According to WC, Fe2PtNi (Pmmm) (+1.6% biaxial strain in the (010) plane) has a density of states within about 0.2 eV of the Fermi level of 0.648 states/eV per atom, a mean Fermi velocity of 3.879 10⁵ m/s, a spin polarisation near the Fermi level of -46.36 % and a largest spin moment on one atom of 2.681 μB.
According to MS2, HfPtS4 (P2/m) (-1.5% biaxial strain in the (100) plane) has a hole mass (harmonic mean over directions) of 0.631 m_e.
According to DFT (PBE), hexagonal STaTe (P-6m2, hexagonal) has a density of states at the Fermi level of 1.426 states/eV per atom.
At the HSE06@PBE level, orthorhombic Al2F8KTl (Cmmm, orthorhombic) (-1% biaxial strain in the (001) plane) shows a calculated band gap of 6.31 eV.
At the DFT (PBE) level, cubic GeSn (F-43m, cubic) shows a volume of 29.9 Å³/atom.
According to PBE0, SeZn has a calculated band gap of 3.17 eV. In experiments on SeZn (F-43m), the band gap is 2.71 eV (298 K).
According to DFT (PBE), CuPt-ordered AsGa2P (R3m, rhombohedral) has a calculated smallest direct gap of 0.721 eV. Measurements on GaP0.5As0.5 (alloy, F-43m) find a smallest direct gap of 2.04 eV (polycrystal, 1e+17 carriers per cm³, 300 K, electroreflectance).
According to PET-OMat-S (machine-learned potential), hexagonal C2SiTi (P63mc, hexagonal) (remark: without LO-TO splitting) has a highest zone-center phonon frequency of 780 cm-1.
At the DFT (PBE) level, monoclinic AlAsIn3Sb3 (Pm, monoclinic) (+3.6% uniaxial strain along [010], other dimensions held) shows an energy relative to the unstrained cell of 8.615 meV/atom and a uniaxial stress, positive in tension of 2.212 GPa.
At the GFN1-xTB (tight binding) level, a sheet of PbSe (remark: without LO-TO splitting) shows a highest zone-center phonon frequency of 199 cm-1.
At the PBE+D3(BJ) level, tetragonal AlInSb2 (P-4m2, tetragonal) shows a lowest optical phonon at the zone centre (negative if imaginary) of 47.48 cm⁻¹.
According to GFN1-xTB (tight binding), trigonal C3Ge3Si5Sn (P3m1, trigonal) (+0.5% uniaxial strain along [0001]) has a volume of 17.2 Å³/atom.
According to DFT (PBEsol), cubic Hg2O (Pn-3m, cubic) has a volume of 22.8 Å³/atom.
According to DFT (PBEsol), a 2D sheet of SeSn has an ionization energy of 4.21 eV.
At the r2SCAN meta-GGA level, fluorite-type CoSi2 (Fm-3m, cubic) (-3% biaxial strain in the (001) plane) shows a density of 5.205 g/cm³, a mean distance to the nearest neighbour of 2.287 Å, a shortest distance from Co to its first shell of neighbours of 2.287 Å, a longest distance from Co to its first shell of neighbours of 2.287 Å and a strain normal to the (001) plane of 4.082 %. When unstrained CoSi2 (cubic, Fm-3m) is measured, the density is 4.95 g/cm³.
According to DFT (PBEsol), La2O7Zr2 pyrochlore has a lattice constant a of 10.74 Å, a density of 6.134 g/cm³ and a mean distance to the nearest neighbour of 2.159 Å. In experiments on it, a = 10.802 Å (cubic pyrochlore, 300 K, powder XRD) and the density is 6.05 g/cm³ (pyrochlore, ceramic, theoretical X-ray density, XRD lattice constant).